orthorhombic Bi2SbZr3 (Cmcm) by r²SCAN → mean density of states in a window of roughly ±0.4 eV centred on E_F 0.563 states/eV per atom, G_Hill 56.40 GPa, VRH Young's modulus 140.7 GPa, Hill-averaged Poisson ratio 0.248, polycrystalline P-wave velocity 4.304 km s⁻¹, aggregate shear-wave velocity V_S 2.493 km s⁻¹
orthorhombic AlIr6Li5 (Immm), at the lattice parameters of Mg5Ir6Al by r²SCAN+SOC → mean density of states in a window of roughly ±0.4 eV centred on E_F 0.990 states/eV per atom
monoclinic AlMo12Ti (P2/m), at p = 3 GPa by GGA-PBEsol → mean density of states in a window of roughly ±0.4 eV centred on E_F 0.611 states/eV per atom
L10-ordered FePt by WC (remark: not the ground state) → mean density of states in a window of roughly ±0.4 eV centred on E_F 1.174 states/eV per atom, maximum site-projected spin moment 2.782 μB, MAE per atom (> 0 for easy axis) -1.479 meV atom⁻¹, K_MCA (> 0 for an easy axis) -17.55 MJ/m³, M_orb for the most magnetic atomic species 0.088 μB [expt.: ordered moment = 2.8 μB (for Fe, by neutron diffraction, on a bulk sample); FePt (L1_0, P4/mmm): magnetic anisotropy constant = 6.6 MJ/m³ (uniaxial Ku)]
cubic Zr (zirconium) (Fm-3m) by WC → mean density of states in a window of roughly ±0.4 eV centred on E_F 1.428 states/eV per atom
cubic NiReSn (F-43m) by GGA-PBEsol → mean density of states in a window of roughly ±0.4 eV centred on E_F 1.132 states/eV per atom, spin polarization P close to the Fermi level -28.61 %, maximum site-projected spin moment 1.609 μB
hexagonal NbSe8W3 (P-6m2) by GFN1-xTB (tight binding) → mean density of states in a window of roughly ±0.4 eV centred on E_F 0.323 states/eV per atom
monoclinic NbO8Ru3 (C2/m), +2% biaxial strain parallel to (001), zero out-of-plane strain by r²SCAN → mean density of states in a window of roughly ±0.4 eV centred on E_F 0.678 states/eV per atom, E_strained − E_unstrained 14.68 meV atom⁻¹, mean in-plane normal stress in the tension-positive convention 10.90 GPa
rhombohedral As4Ga3In5N4 (R3m) by r²SCAN → mean density of states in a window of roughly ±0.4 eV centred on E_F 0.081 states/eV per atom
trigonal Co2Ge3Ni5Si (P3m1) by r²SCAN → mean density of states in a window of roughly ±0.4 eV centred on E_F 0.640 states/eV per atom
hexagonal Al5Co2 (P6_3/mmc), biaxially strained by +0.8% in the (11-20) plane by r²SCAN → mean density of states in a window of roughly ±0.4 eV centred on E_F 0.257 states/eV per atom, E_strained − E_unstrained 1.497 meV atom⁻¹, mean in-plane normal stress in the tension-positive convention 2.228 GPa
trigonal STe7Ti2W2 (P3m1) by r²SCAN+rVV10 → mean density of states in a window of roughly ±0.4 eV centred on E_F 0.328 states/eV per atom
orthorhombic AgAl3InRu2 (Amm2) by HSE → mean density of states in a window of roughly ±0.4 eV centred on E_F 0.218 states/eV per atom
orthorhombic CaCo2O3 (Cmmm) by GGA-PBEsol → mean density of states in a window of roughly ±0.4 eV centred on E_F 0.836 states/eV per atom, spin polarization P close to the Fermi level -67.58 %, maximum site-projected spin moment 1.309 μB
trigonal Hf4Se8Te2Zr (P3m1), at p = 6 GPa by OFR2 → mean density of states in a window of roughly ±0.4 eV centred on E_F 0.190 states/eV per atom
orthorhombic Ni6Pd2SbSn3 (Pmm2), uniaxially strained by +0.5% along [001] by r²SCAN+rVV10 → mean density of states in a window of roughly ±0.4 eV centred on E_F 0.612 states/eV per atom, E_strained − E_unstrained 0.191 meV atom⁻¹, axial stress under uniaxial loading (tensile positive) 0.720 GPa